Computed values

Compound & Symmetry & measured & Theory & Result \\
\hline
HfGeTe4 & Cmc21, No. 36 & - & r2SCAN+rVV10 & total magnetic moment per atom 0.0 Bohr magnetons per atom \\
bronze-phase TiO2 & - & TiO2 (P42/mnm): volume = 10.40 Å³/atom (diffraction) & DFT-PBE & cell volume per atom 12 Å^3/atom \\
Y2BaSe4 & Pm, No. 6 & - & HSEsol & E_f -2.2 eV atom⁻¹ \\
BaRa2Cl6 & P-3m1, No. 164 & - & hybrid DFT (HSE06) & calculated energy gap 6.6 eV \\